When Zn3PbSe4 (R3m, no. 160) is calculated with GGA-PBEsol, the volume is 25 Å^3/atom.

When BiTaNa2O6 (R3, no. 146) is calculated with HSE06 hybrid DFT, the formation energy is -1.9 eV/atom.

We ran HSE06 hybrid DFT on CaCd2Ag2 (I4/mmm) (remark: doubtful: it includes the strain energy of another functional's geometry) and found that its formation energy is -0.1 eV/atom.

When Mg2Zn3S3Te2 (R3m) is calculated with GGA-PBEsol (remark: doubtful: the gap is so narrow that the bands may be inverted), the m_e* is 0.14 mₑ.

We ran GW (G₀W₀@HSE06) on TeSO6 (R-3, no. 148) and found that its theoretical bandgap energy is 3.8 eV.

We ran GGA-PBEsol on VSb2 (I4/mcm, no. 140) (-1% (110) biaxial strain) (remark: without LO-TO splitting) and found that its highest optical phonon frequency at Γ is 255 cm⁻¹.

We ran r²SCAN+D3(BJ)-ATM on KIF6 (R-3, no. 148) and found that its formation energy is -2.1 eV/atom.

When InLiS2 (Pmn21, no. 31) is calculated with r2SCAN meta-GGA (remark: without LO-TO splitting), the highest optical phonon frequency at Γ is 413 cm⁻¹. In experiments on InLiS2 (Pna21), the highest zone-centre phonon is 400.4 cm⁻¹ (single crystal, polarized infrared reflectivity fit).

We ran PET-OMat-S (machine-learned potential) on Cu2PdNi5 (I4/mmm, no. 139) and found that its elastic stiffness coefficient c44 is 108.4 GPa, its polycrystalline Poisson's ratio ν (Hill average) is 0.322, its longitudinal acoustic velocity (polycrystalline average) is 5.446 km s⁻¹, its polycrystalline shear wave velocity is 2.793 km s⁻¹ and its Debye temperature derived from elastic moduli is 411.2 K.

We ran DFT-LDA on LaMo2Si2C (P4/mmm) and found that its volume is 16 Å^3/atom.

When NiCrSe2 (P-31m, no. 162) is calculated with r2SCAN meta-GGA (remark: not the ground state; doubtful), the frequency of the lowest Γ-point optical mode (negative values denote imaginary frequencies) is -292.5 cm⁻¹.

We ran HSE06 hybrid DFT on Hg5S3Se2 (R3m, no. 160) (remark: doubtful: it includes the strain energy of another functional's geometry) and found that its formation energy is -0.3 eV/atom.

When Cd2MgS2Te (P3m1) is calculated with rSCAN (remark: doubtful: it includes the strain energy of another functional's geometry), the formation energy is -0.9 eV/atom.

We ran SevenNet-0 (machine-learned potential) on NbZr2HfN4 (Pmmm, no. 47) and found that its formation energy is -1.6 eV/atom.

We ran PET-OMat-S+D3(BJ) (machine-learned potential) on Al3GaN3P (Amm2, no. 38) and found that its arithmetic mean of the Voigt and Reuss shear moduli is 79.32 GPa, its aggregate Young's modulus Y (VRH) is 201.4 GPa, its polycrystalline Poisson's ratio ν (Hill average) is 0.270, its Vickers hardness predicted by an empirical model is 11.98 GPa, its longitudinal acoustic velocity (polycrystalline average) is 8.289 km s⁻¹ and its polycrystalline shear wave velocity is 4.655 km s⁻¹.

We ran r2SCAN meta-GGA on rocksalt InN and found that its volume is 13 Å^3/atom. Experiment gives InN (P63mc) a volume of 15.39 Å³/atom (diffraction).